## Zn2BVAs4 (I-4, no. 82)
PW91 results
remark: doubtful: it includes the strain energy of another functional's geometry
formation energy: 0.09 eV per atom

## LiZnSb (Cmc21, no. 36), Ga substitutional on Zn, 1 of 8 replaced
PBEsol results
calculated gap between filled and empty levels: 0.000 eV

## ordered MoS1.5Se0.5 (P3m1, no. 156)
HSE03 results
calculated widest gap near the Fermi level: 1.128 eV
calculated gap between filled and empty levels: 1.128 eV
measured: MoS1.5Se0.5 (alloy, P63/mmc): optical gap 1.79 eV (1 layer, photoluminescence)

## K2TaNbO6 (P4/mmm, no. 123), neutral O vacancy defect (next to 2 Nb), 40-atom supercell, referenced to the pure elements
MACE-MPA-0 (machine-learned potential) results
formation energy: 4.41 eV

## alpha-LiAlO2 (R-3m), (11-20) surface, 8.4 Å film
HSE06@PBE results
ionization potential: 7.14 eV

## Sc3InGa2N6 (Cm, no. 8)
PBEsol results
remark: doubtful
mean electronic relative permittivity: 9.497
long-wavelength refractive index (mean over directions): 3.082

## TiSiN2O (Cc), (010) surface, 11.6 Å film
PW91 results
remark: doubtful: it includes the strain energy of another functional's geometry
surface energy: 1.60 J/m²

## ordered PbS0.5Se0.5(11-20) surface (P3m1, no. 156), 7.6 Å thick film
r²SCAN results
electron affinity: 2.96 eV

## BaAgO2, (001) thin film, ~9 Å thick, indexed on the ordered crystal's axes
r²SCAN results
electron affinity: 3.34 eV

## ordered Cd0.5Hg0.5S(100) surface (Pmn21, no. 31), 6.3 Å thick film
PET-MAD-S 1.6+D3(BJ) (machine-learned potential) results
surface energy: 0.46 J/m²

## B1 LiCl(110) surface, 3.6 Å thick film
PBE+D3(BJ) results
electron affinity: 1.84 eV

## phenacite-type Ge3N4, neutral native N interstitial, 28-atom simulation cell, Ge-rich chemical potentials
MACE-MPA-0 (machine-learned potential) results
formation energy: 4.07 eV

## Cu2HgZn (Pmmm), (110) surface, 6.4 Å film
PBEsol results
mean distance to the nearest neighbour: 2.550 Å
distance between the film's outermost nuclei: 4.783 Å
shortest distance between two atoms: 2.451 Å

## Na4HgP2 (R-3m, no. 166), Ge substitutional on P, 1 of 8 replaced
AM05 results
remark: doubtful: the moment doesn't fit the electron count, so bands are partly filled on this k-mesh
net spin moment of the cell: 0.778 μB
largest spin moment on one atom: 0.344 μB

## t-ZrO2(100) surface, 21.7 Å thick film
PBE results
calculated band gap: 3.57 eV
measured: bulk ZrO2 (tetragonal, P42/nmc): band gap 5.8 eV

## CuAl3(11-20) surface (R-3m, no. 166), 7.1 Å thick film
PBEsol results
density of states within about 0.2 eV of the Fermi level: 0.294 states/eV per atom

## NiAl7 (P-1), neutral Al vacancy (next to 11 Al and 1 Ni), 32-atom cell
PBEsol results
mean outward shift of the defect site's first shell of neighbours: -0.054 Å
largest shift of a host atom: 0.336 Å

## PdNiGe2(100) surface (Pmn21, no. 31), 7.0 Å thick film
r²SCAN results
remark: doubtful: it includes the strain energy of another functional's geometry
surface energy: 1.37 J/m²

## MgZnO2 (P3m1)
PBEsol results
lattice constant a: 3.267 Å
lattice constant c: 5.130 Å

## GaAl2P3 (Imm2)
HSE06@PBE results
calculated band gap: 2.28 eV

## Cu3Mg2CdP4 (P-42m, no. 111)
PBEsol results
volume: 17.8 Å³ per atom

## TiGe2O6(001) surface (C2, no. 5), 5.8 Å thick film
revPBE results
calculated band gap: 2.45 eV

## AgP2VSe6 (C2), sheet, 1 layer
LDA results
net magnetic moment: 0.20 μB per atom

## ordered AlSb0.5As0.5 (Pmc21, no. 26)
PBE results
mean electron effective mass: 0.13 electron masses